DFT results

Task: estimate the DFT (r2SCAN) result for NaB₂AsO₆ [P-31c, trigonal].
Answer: cell volume per atom 10 Å³ per atom

Task: estimate the r2SCAN+rVV10 result for NaB₃O₅ [P2₁, monoclinic].
Answer: cell volume per atom 9 Å³ per atom
In experiments on NaB3O5 (P21/c), the volume is 11.12 Å³/atom (diffraction).

Q: What does DFT-PBE give for Mg₄MoSiO₉ [P-4m2, tetragonal]?
A: The cell volume per atom is 19 Å³ per atom.

Q: What does DFT (r2SCAN) give for orthorhombic perovskite CaOsO₃ (remark: the magnetic order is undecided)?
A: The maximum magnetic moment on an individual atom is 0.94 μ_B, the magnetisation μ_0M is 0.00 T, the modulus of the electron spin polarization P(E_F) is 0.0 % and the energy of the lowest non-ferromagnetic order relative to the ferromagnetic state is -3 meV per magnetic atom.

Task: estimate the hybrid DFT (HSE06) result for CsIr(PO₄)₂ [C2/m, monoclinic].
Answer: cell volume per atom 16 Å³ per atom

Q: What does DFT-PBE give for YCr(BO3)2 [R-3]?
A: The maximum magnetic moment on an individual atom is 2.43 μ_B, the magnetisation μ_0M is 0.00 T and the energy of the lowest non-ferromagnetic order relative to the ferromagnetic state is -1 meV per magnetic atom.

Task: estimate the hybrid DFT (HSE06) result for Li₅AlO₄ (lithium aluminum oxide) [Pmmn, orthorhombic].
Answer: ΔH_f -2.3 eV atom⁻¹

Task: estimate the r2SCANh result for KNaCaSn intermetallic [P4/nmm, tetragonal].
Answer: calculated min. direct gap 1.50 eV and calculated density 2.93 g/cc